First-principles data

| Compound | Space group | Case | Theory | Calculated band gap [eV] | expt. |
|---|---|---|---|---|---|
| Bi2Pt2YK | Pmm2, orthorhombic | - | revPBE | 0.00 | - |
| Ni5PtFeMn | P4/mmm, tetragonal | (100) plane strained biaxially by -1% | PBEsol | 0.00 | - |
| Ag3Ni | Pmm2, orthorhombic | - | r2SCAN | 0.00 | - |
| KNaPbN2 | P-4m2 | +1.5% uniaxial strain along [110], other dimensions held | PBE | 0.00 | - |
| TiZrBa2O6 | P4/mmm, tetragonal | - | HSE06 | 3.33 | TiZrBa2O6 (alloy, Pm-3m): band gap 3.3 eV (diffuse reflectance) |
| Sn3GeO8 | Pmmm, orthorhombic | - | HSE06@PBE | 2.53 | - |
| KI | Fm-3m, cubic | [110] axis strained by -1.5%, remaining dimensions unchanged | HSE06@PBE | 4.92 | unstrained KI (Fm-3m): band gap 6.1 eV |
| NiCoBaAs2 | I-4m2, tetragonal | - | PBEsol | 0.00 | - |
| PbGaPt6 | P4/mmm, tetragonal | - | PBE | 0.00 | - |
| MoS2 | - | 2D form, +1.5% in-plane uniaxial strain perpendicular to the shortest lattice vector | PBE | 1.55 | - |
| Al6NbTa | C2/m, monoclinic | under 4 GPa | rSCAN | 0.00 | - |
| AlPtMo6 | Pm-3, cubic | (110) plane strained biaxially by -0.8% | PBEsol | 0.00 | - |
| SnHfSi2O8 | I-4m2, tetragonal | (001) plane strained biaxially by -1.5% | LDA | 2.96 | - |
| Cd2Rb5As3 | I4/mmm, tetragonal | at the lattice parameters of Cs5Cd2As3 | LDA | 0.00 | - |
| Mg2Cd2TeSe3 | R3m | - | PBE0 | 2.48 | - |
| WVN2 | R-3m, rhombohedral | at the lattice parameters of TiWN2 | PBE | 0.00 | - |